CaGa2Se4 (space group I-4) | HSE06 hybrid DFT | calculated smallest direct band-gap energy Eg,dir: 3.27 eV
Heusler Fe2CrSi | r2SCAN meta-GGA | calculated smallest direct band-gap energy Eg,dir: 0.41 eV
SrCaP2Se6 (space group P21) | HSEsol | calculated smallest direct band-gap energy Eg,dir: 3.18 eV | theoretical density: 4.36 g/cm^3 | decomposition energy (negative if stable): 2 meV per atom
K2HgTe4 (space group I-42d) | r2SCAN meta-GGA | calculated smallest direct band-gap energy Eg,dir: 1.22 eV
CsLaS2 (space group R-3m) | HSE06 hybrid DFT | calculated smallest direct band-gap energy Eg,dir: 3.56 eV | theoretical density: 4.26 g/cm^3 | decomposition energy (negative if stable): -141 meV per atom
Lu2W3O12 (space group R32) | HSE06 hybrid DFT | calculated smallest direct band-gap energy Eg,dir: 5.62 eV
CaSc2ZrN4 (space group I4/mmm) | HSE06 hybrid DFT | calculated smallest direct band-gap energy Eg,dir: 0.85 eV
CuCoF6 (space group I4/m) | r2SCAN+U | calculated smallest direct band-gap energy Eg,dir: 1.70 eV
BaReO3 (space group Pm-3m) | HSE06 hybrid DFT | calculated smallest direct band-gap energy Eg,dir: 2.83 eV | theoretical density: 9.41 g/cm^3
RaCl2 (space group P4/nmm) | HSE06 hybrid DFT | calculated smallest direct band-gap energy Eg,dir: 5.68 eV
PbCr2O8 (space group P-3m1) | r2SCAN+rVV10 | calculated smallest direct band-gap energy Eg,dir: 1.95 eV
Hg2IBr3 (space group Pmc21) | HSE06 hybrid DFT | calculated smallest direct band-gap energy Eg,dir: 3.09 eV
BaLuScO4 (space group Cmcm) | HSE06 hybrid DFT | calculated smallest direct band-gap energy Eg,dir: 5.17 eV
Tl3PS4 (space group Cmc21) | HSE06 hybrid DFT | calculated smallest direct band-gap energy Eg,dir: 2.67 eV; vs measured: Tl3PS4 (Pnma): band gap = 2.2 eV (from P K emission and absorption edges, error 0.3 eV, X-ray emission and absorption)
pyrite-type PtP2 | HSE06 hybrid DFT | calculated smallest direct band-gap energy Eg,dir: 2.12 eV
K2SnSeS (space group Pnma) | HSE06 hybrid DFT | calculated smallest direct band-gap energy Eg,dir: 1.19 eV
Fe2O3 (space group C2/m) | r2SCANh | calculated smallest direct band-gap energy Eg,dir: 2.69 eV | theoretical density: 4.86 g/cm^3; vs measured: Fe2O3 (corundum, R-3c): smallest direct gap = 2.58 eV (photoelectrochemical spectral response); Fe2O3 (hematite, R-3c): density = 5.26 g/cm³ (from specific gravity)
Os4GeSi3 (space group R3) | HSE06 hybrid DFT | calculated smallest direct band-gap energy Eg,dir: 1.14 eV
TiTcO4 (space group I41md) | r2SCAN meta-GGA | calculated smallest direct band-gap energy Eg,dir: 0.52 eV
TeO3 (space group P6322) | HSE06 hybrid DFT | calculated smallest direct band-gap energy Eg,dir: 2.19 eV
alpha-NaFeO2-type SrHfN2 (space group R-3m) | r2SCANh | calculated smallest direct band-gap energy Eg,dir: 1.83 eV | theoretical density: 8.58 g/cm^3 | decomposition energy (negative if stable): 14 meV per atom
CuZnBS3 (space group C2221) | HSEsol | calculated smallest direct band-gap energy Eg,dir: 3.31 eV | theoretical density: 4.21 g/cm^3 | decomposition energy (negative if stable): 30 meV per atom
CdMnI4 (space group C2/m) | r2SCAN+U+rVV10 | calculated smallest direct band-gap energy Eg,dir: 2.67 eV
LiPF6 (space group Cmc21) | HSE06 hybrid DFT | calculated smallest direct band-gap energy Eg,dir: 10.32 eV
PbP2O6 (space group P-31m) | HSEsol | calculated smallest direct band-gap energy Eg,dir: 5.03 eV | calculated energy gap including spin-orbit interaction: 4.18 eV | theoretical density: 6.21 g/cm^3 | decomposition energy (negative if stable): 167 meV per atom; vs measured: PbP2O6 (amorphous): density = 5 g/cm³ (melt-quenched glass)
Sr2Fe3O6I (space group Fmm2) | r2SCAN meta-GGA | calculated smallest direct band-gap energy Eg,dir: 2.59 eV
Si2P2S (space group Cmc21) | HSEsol | calculated smallest direct band-gap energy Eg,dir: 2.21 eV | theoretical density: 2.54 g/cm^3 | decomposition energy (negative if stable): 52 meV per atom
BiI3 (space group P63/mcm) | HSE06 hybrid DFT | calculated smallest direct band-gap energy Eg,dir: 3.42 eV; vs measured: BiI3 (R-3): smallest direct gap = 1.96 eV (single crystal, spectroscopic ellipsometry)
Cs2KYBr6 (space group P21/c) | HSE06 hybrid DFT | calculated smallest direct band-gap energy Eg,dir: 5.49 eV
KAl2PS6 (space group I4cm) | r2SCAN meta-GGA | calculated smallest direct band-gap energy Eg,dir: 3.26 eV
ZrP2S6 (space group P42/m) | HSE06 hybrid DFT | calculated smallest direct band-gap energy Eg,dir: 2.83 eV
LuBiF6 (space group Pmc21) | HSE06 hybrid DFT | calculated smallest direct band-gap energy Eg,dir: 6.90 eV